{"formula": "(110)-oriented MgZn2O3 surface", "sg": "C222_1", "case": "8.6 Å thick film", "xc": "DFT (LDA)", "conduction band minimum below the vacuum level [eV]": 5.11}
{"formula": "Cd5Zn2Se3Te4", "sg": "P1", "case": "neutral Zn-on-Te antisite (site 3 of 4), 28-atom cell, from the pure elements", "xc": "optB88-vdW", "remark": "doubtful: it includes the strain energy of another functional's geometry", "E_form [eV]": 2.31}
{"formula": "Fe4RhPt", "sg": "P2/m", "xc": "mBEEF", "magnetic moment per atom [Bohr magnetons per atom]": 2.23}
{"formula": "Sr2ZnGa3Al4", "sg": "P-4m2", "case": "Cd substituting for Ga (4-fold site), 1 in 12", "xc": "DFT-HSE06", "substitution energy E_sub [eV]": 0.48}
{"formula": "Ta3W13", "sg": "Amm2", "case": "neutral W vacancy (site 1 of 7), 32-atom cell", "xc": "r²SCAN+SOC", "density of states within about 0.4 eV of the Fermi energy [states/eV per atom]": 0.451}
{"formula": "(100)-oriented WTiSiGe3 surface", "sg": "C2", "case": "6.3 Å thick film", "xc": "r²SCAN+SOC", "WF [eV]": 4.51}
{"formula": "(101)-oriented Mg2TiAu3 surface", "sg": "P4/mmm", "case": "12.0 Å thick film", "xc": "MS-PBEl", "remark": "doubtful: it includes the strain energy of another functional's geometry", "surface energy σ [J m-2]": 1.32}
{"formula": "Rb2ScAlF4Cl4", "sg": "I4/mmm", "xc": "DFT (LDA)", "K0 [GPa]": 58}
{"formula": "RuIr8", "case": "thin film exposing the (110) face, t_film ≈ 12 Å, surface ∥ parent {100}_cubic, outermost Ir → Au", "xc": "DFT-HSE06", "theoretical Eg [eV]": 0.00}
{"formula": "(010)-oriented Rb2CdO2 surface", "sg": "Pbcn", "case": "9.5 Å thick film", "xc": "DFT-PBEsol", "conduction band minimum below the vacuum level [eV]": 2.07}
{"formula": "CuAu-ordered CuInS2", "sg": "P-4m2", "xc": "N12", "theoretical maximum gap around the Fermi energy [eV]": 0.408, "theoretical electronic gap between occupied and empty levels [eV]": 0.408, "experiment": "CuInS2 (I-42d): band gap = 1.5 eV (optical absorption and thermoreflectance)"}
{"formula": "TiSi2C3", "sg": "P3m1", "case": "gallium on the titanium site, 1 out of 9", "xc": "DFT (LDA)", "remark": "doubtful: it includes the strain energy of another functional's geometry", "substitution energy E_sub [eV]": 2.19}
{"formula": "stannite Ag2CdGeSe4", "xc": "DFT-r2SCAN", "remark": "doubtful: the gap is so narrow that the bands may be inverted", "directionally averaged hole effective mass (harmonic mean) [mₑ]": 0.140}
{"formula": "Cu3SnSb", "sg": "P21/m", "xc": "DFT-PBEsol", "cell volume per atom [A^3/atom]": 16.7}
{"formula": "K3LiIrO4", "sg": "C2/c", "case": "neutral potassium vacancy (9-fold site), 36-atom supercell, referenced to the pure elements", "xc": "DFT-r2SCAN", "E_form [eV]": 2.47}
{"formula": "In12C2PN3", "sg": "P1", "xc": "DFT-r2SCAN", "density of states within about 0.4 eV of the Fermi energy [states/eV per atom]": 0.224, "ΔH_mix relative to In6CN2 (C2/m) and In6CP2 (C2/m) [meV atom⁻¹]": 22.51}
{"formula": "RuO2", "sg": "Pa-3", "case": "W substituting for Ru, 1 in 8", "xc": "PET-MAD-S 1.6 (machine-learned potential)", "substitution energy E_sub [eV]": -2.76}
{"formula": "Hf2Pt2S3Se5", "sg": "P3m1", "case": "Sc substituting for Hf (site 2 of 2), 1 in 8", "xc": "vdW-DF-C09", "remark": "doubtful: it includes the strain energy of another functional's geometry", "substitution energy E_sub [eV]": -0.44}
{"formula": "Rb4ZnP2", "sg": "R-3m", "xc": "PET-MAD-S 1.6 (machine-learned potential)", "cell volume per atom [A^3/atom]": 38.3}
{"formula": "(100)-oriented V2MoB4 surface", "sg": "Immm", "case": "7.5 Å thick film", "xc": "HSE12s", "density of states within about 0.2 eV of the Fermi energy [states/eV per atom]": 0.337}
{"formula": "(010)-oriented Sc2Te3 surface", "sg": "C2/m", "case": "18.2 Å thick film", "xc": "r²SCAN+SOC", "remark": "doubtful: it includes the strain energy of another functional's geometry", "surface energy σ [J m-2]": 0.36}
{"formula": "ZrTi5C6", "sg": "P4/mmm", "case": "neutral C vacancy (site 3 of 4), 48-atom cell", "xc": "DFT-r2SCAN", "average outward displacement of the defect's nearest neighbors [Å]": 0.050, "largest host-atom relaxation distance [Å]": 0.131}
{"formula": "In2GaP2As", "sg": "P-3m1", "case": "Se substituting for As, 1 in 4", "xc": "DFT-PBEsol", "substitution energy E_sub [eV]": -1.03}
{"formula": "(110)-oriented BaYAgSe3 surface", "sg": "Cmcm", "case": "12.1 Å thick film", "xc": "PET-OMAD-S (machine-learned potential)", "surface energy σ [J m-2]": 0.58}